compound	space group	case	functional	average volume per atom [A^3/atom]	experiment
quaternary Heusler CoFeGaMn	F-43m, cubic	(001) plane strained biaxially by +1.5%	MACE-MPA-0 (machine-learned potential)	12.0	-
wurtzite HgS	-	-	DFT (r2SCAN)	26.2	HgS (F-43m): volume 25.05 Å³/atom (diffraction)
B4InMn2W	Pmmm, orthorhombic	-	PET-OMat-S (machine-learned potential)	10.1	-
Mg4IrPtAl2	P-6m2	+2% biaxial strain in the (0001) plane	SCAN+rVV10	17.5	-